DFT results

Crystal	Space group	System	Method	Calculated band gap Eg [eV]	experiment
Li2MgI4	P-1	-	GW (G0W0 from r²SCAN)	4.42	-
Co3Ni7	Amm2	-	r²SCAN	0.00	-
high-temperature La₂WO₆	-	-	HSE06	4.36	-
MgPbSn₂Te₄	No. 10	-	PBE0	0.83	-
HgSnSeTe	No. 38	constrained to the PbSnSeTe lattice	r²SCAN+rVV10	0.00	-
Mg2Zr2PdPtIn2	P-4m2	-	LDA	0.00	-
alpha-BaCu₂Se₂	-	+2.4% isotropic strain within the (001) plane	M06-HF	6.92	unstrained BaCu2Se2 (Pnma): band gap 1.8 eV (powder, 295 K, diffuse reflectance)
CuNCO	No. 8	uniaxially strained by +1.2% along [010]	HSE06	3.95	-